How well do first-principles methods describe K2Zn2Be2Si3O11 (Imma)?

Volume: measured: 12.18 Å³/atom (diffraction) | calculated: r2SCAN 12.17 Å³/atom